DFT results

Compound	Space group	System	measured	Functional	Remark	Highest optical phonon frequency at Γ [cm^-1]
AlCl3 (aluminium trichloride)	No. 148	at 6 GPa	-	optB88-vdW	without LO-TO splitting	457
KAg2PO3S	No. 8	on the lattice of KNa2PO3S	-	r2SCAN	without LO-TO splitting	1046
La2Co2PbSi	No. 99	on the lattice of La2Co2GeSi	-	PBEsol	without LO-TO splitting	383
zinc blende aluminium antimonide	-	at 1 GPa	AlSb (F-43m) at ambient pressure: highest zone-centre phonon = 319 cm⁻¹ (infrared reststrahlen reflectivity)	PBEsol	without LO-TO splitting	318
TaNbAsP	No. 7	+1% biaxial strain in the (010) plane	-	PBEsol	without LO-TO splitting	371
LaGaSe2	No. 4	+3% biaxial strain in the (001) plane, other dimensions held	-	PBEsol	without LO-TO splitting	209
Hf2CrN3	No. 71	-	-	PBEsol	without LO-TO splitting	637
OsP4 (osmium tetraphosphide)	No. 20	on the lattice of FeP4	-	r2SCAN	without LO-TO splitting	622